First-principles data

At the hybrid DFT (HSE06) level, K₂TaNbO₆ (R3m) shows a theoretical band gap of 3.60 eV. Measurements on KTa0.5Nb0.5O3 (alloy) find a band gap of 3.6 eV.

At the DFT-PBEsol level, Ru₆Ir (P3̄m1) ((101̄0)-plane biaxial strain: +0.8%) shows a theoretical band gap of 0.00 eV.

At the LAK level, Hg₂SeTe (R3m) (+2% axial strain in the [0001] direction) shows a theoretical band gap of 0.00 eV.

According to PBE0@PBE, BaSrZr₂O₆ (Pmm2) has a theoretical band gap of 5.79 eV.

According to PBE0@PBE, Na₂CaSe₂ (Ibam) has a theoretical band gap of 3.66 eV.

According to DFT (r2SCAN), Pt₂NiAg₂Cu₇ (Pmmm) (external pressure of 16 GPa) has a theoretical band gap of 0.00 eV.

According to GW (G0W0@PBE), half-Heusler ScAuSn (uniaxial strain ∥ [001]: +3%, transverse dimensions constant) (remark: doubtful: the gap is so narrow that the bands may be crossed or inverted) has a theoretical band gap of 0.04 eV.

At the HSE06@PBE level, HfZrO₄ (Pc) shows a theoretical band gap of 5.95 eV.

According to HSEsol, Ga₄InN₅ (R3̄m) ((0001)-plane biaxial strain: +1%) has a theoretical band gap of 1.48 eV. Measurements on Ga4InN5 (alloy, P63mc) find a band gap of 2.58 eV (film, 51 nm, band-edge photoluminescence peak).

At the HSE06@PBE level, 6H-ZnS (P63mc) (-3% biaxial strain in the (0001) plane) shows a theoretical band gap of 3.23 eV. Experiment gives unstrained ZnS (6H, P63mc) a band gap of 3.84 eV.

At the DFT-PBEsol level, GaIn₃N₄ (P3m1) (applied [112̄0]–[0001] shear of +3.6%) shows a theoretical band gap of 0.00 eV.

According to B3PW91, AsI₃ (R3̄) has a theoretical band gap of 3.28 eV. As measured, it has a band gap of 2.31 eV (90 K, indirect, optical absorption).

At the PBE+D3(BJ) level, Ga2SeS (P-6m2) (-1% biaxial strain in the (0001) plane) shows a theoretical band gap of 1.28 eV.

At the PBE0@PBE level, Ga₅AlN₆ (P3m1) (-0.5% axial strain in the [112̄0] direction) shows a theoretical band gap of 4.13 eV.

According to WC, Na₂Hg (I4/mcm) has a theoretical band gap of 0.00 eV.

According to PBE+D3(BJ), In₂SeS (R3m) ((0001)-plane biaxial strain: +0.75%) has a theoretical band gap of 0.35 eV.

At the GW (G0W0@PBE) level, CuAu-ordered AlGaAs₂ (uniaxial strain ∥ [100]: +1%, transverse dimensions constant) shows a theoretical band gap of 1.77 eV.

At the r2SCAN0 level, ZrSiC₂ (P3m1) shows a theoretical band gap of 2.79 eV.

At the vdW-DF2 level, a 2D sheet of SnO₂ (uniaxial ΔL/L0 = -1% along the in-plane direction orthogonal to a shortest lattice vector) shows a theoretical band gap of 1.90 eV.

At the DFT-PBEsol level, BaPbO2S (P4/mmm) (on the lattice of BaSnO2S) shows a theoretical band gap of 0.00 eV.

At the rev-vdW-DF2 level, Ga₄Se₃Te₃ (C2/m) shows a theoretical band gap of 0.00 eV.

According to DFT-PBEsol, SiC (Cm) (uniaxial strain ∥ [010]: +1.6%, transverse dimensions constant) has a theoretical band gap of 0.00 eV. Experimentally, unstrained SiC (phase not stated) has a band gap of 3.26 eV.

According to GW (G0W0@PBE), matlockite-type SrFCl (P4/nmm) (+2.4% biaxial strain in the (001) plane) has a theoretical band gap of 8.77 eV.

According to hybrid DFT (HSE06), BaPbZr2O6 (Pmm2) (+3% biaxial strain in the (100) plane, other dimensions held) has a theoretical band gap of 4.81 eV.